Compound & Space group & Case & observed & Method & Remark & Result \\
\hline
Sr4GeTeI2 & P2/m & - & - & hybrid DFT (HSE06) & - & electron effective mass 0.37 electron masses \\
Hf2S & P63/mmc & +1.5% biaxial strain in the (0001) plane & - & hybrid DFT (HSE06) & without LO-TO splitting & highest zone-center phonon 320 cm⁻¹ \\
TaIr2B4 & Immm & - & - & PET-OMat-S (machine-learned potential) & - & formation energy -0.34 eV per atom \\
In2O3 & C2/m & - & In2O3 (Ia-3): highest zone-centre phonon 636 cm⁻¹ (at 10 K, by Raman spectroscopy, on a single crystal) & DFT (r2SCAN) & without LO-TO splitting & highest zone-center phonon 647 cm⁻¹ \\
tetragonal Al$_4$RhCaSi$_2$ & P4/mmm & - & - & DFT-PBEsol & - & lowest optical phonon at the zone centre (negative if imaginary) 101.0 cm⁻¹; resistivity from phonons at 300 K (in the basal plane) 21.31 μΩ cm; resistivity from phonons at 300 K (along c) 47.14 μΩ cm; electron-phonon coupling constant λ 0.262; electrons' mean free path at 300 K 12.09 nm \\
cubic BaSiF$_6$ (barium hexafluorosilicate) & Fm$\bar{3}$m & - & - & DFT-PBEsol & - & Poisson's ratio (Hill average) 0.344 \\
hexagonal ZnRbP & P6$_3$/mmc & - & - & TM & - & formation energy -0.38 eV per atom \\
tetragonal FeAgI$_4$ & I$\bar{4}$ & - & - & DFT-PBEsol & not the ground state; without LO-TO splitting & highest zone-center phonon 231 cm⁻¹ \\
orthorhombic Cd$_2$BaO$_3$ & Immm & - & - & Hartree-Fock+SOC & - & volume 16.2 Å³ per atom \\
D019 Co$_3$W & P6$_3$/mmc & -1% axial strain in the [0001] direction & unstrained Co3W (P63/mmc): volume 11.69 Å³/atom (diffraction) & BEEF-vdW & - & volume 11.6 Å³ per atom \\
cubic Cs$_2$SCl$_6$ & Fm$\bar{3}$m & - & - & SCAN & - & electron effective mass 0.68 electron masses \\
TaMo3Se7Te & P3m1 & at 4.5 GPa & - & rVV10 & - & volume 20.7 Å³ per atom \\
Zr3TiS8 & R-3m & at 2 GPa & - & rVV10 & - & volume 21.7 Å³ per atom \\
tetragonal Mg$_2$SSe & P$\bar{4}$m2 & - & - & DD-RSH-CAM & - & computed smallest direct gap 4.575 eV \\
hexagonal ZnLuMg & P$\bar{6}$2m & - & - & DFT (r2SCAN) & - & volume 21.3 Å³ per atom \\
tetragonal AuLa$_2$Ba & P4mm & - & - & DFT (r2SCAN) & - & resistivity times mean free path, ρλ (in the basal plane) 15.84 10⁻¹⁶ Ω m²; resistivity times mean free path, ρλ (along c) 18.54 10⁻¹⁶ Ω m² \\